Calculated properties

Na2TeO3 (P-3) | HSE06 | V/N 15.4 Å3/atom [observed: Na2TeO3 (P21/c): volume 14.67 Å³/atom (diffraction)]
ScCu6Si2 (P-3m1) | r2SCAN | V/N 13.2 Å3/atom